Calculated properties

Sr3ZnGa3Si2 (P-62m) was studied in TM, where its density of states within about 0.2 eV of the Fermi energy equals 0.367 states/eV per atom.
RhSc3S6 (No. 148) was studied in vdW-DF2, where its elastic constant C33 equals 101.2 GPa, its elastic constant C44 equals 43.79 GPa, its max. Γ phonon freq. (computed cell) equals 327.5 1/cm, its Voigt-Reuss-Hill Poisson ratio ν_VRH equals 0.240, its longitudinal wave velocity of the polycrystalline aggregate equals 5.917 km s⁻¹ and its polycrystalline shear wave velocity equals 3.461 km s⁻¹.
Within HSE06 hybrid DFT, RuNi2Cu (P-6m2) (+1% biaxial strain in the (11-20) plane) is found to have a computed E_gap of 0.00 eV.
Within HSE06 hybrid DFT, cesium hexachloroplatinate(IV) (No. 225) is found to have a computed E_gap of 3.60 eV. Experimentally, Cs2PtCl6 (Fm-3m) has an optical gap of 2.16 eV (powder).
Within BEEF-vdW, LiS8 (No. 12) is found to have a density of states within about 0.2 eV of the Fermi energy of 0.323 states/eV per atom.
Mg3ZnIn2 (No. 123) was studied in DFT (PBEsol), where its in-plane ρλ product equals 7.646 10⁻¹⁶ Ω m², its c-axis resistivity–mean free path product equals 8.057 10⁻¹⁶ Ω m², its Voigt-Reuss-Hill Poisson ratio ν_VRH equals 0.327, its longitudinal wave velocity of the polycrystalline aggregate equals 3.851 km s⁻¹, its polycrystalline shear wave velocity equals 1.954 km s⁻¹ and its Debye temperature from elastic constants equals 237.1 K.
TaNb2C2 (No. 127) was studied in r2SCAN+SOC, where its E_form equals -0.28 eV atom⁻¹.
Within DFT (PBEsol), In3AlN3Sb (No. 160) is found to have an E_form of -0.09 eV atom⁻¹.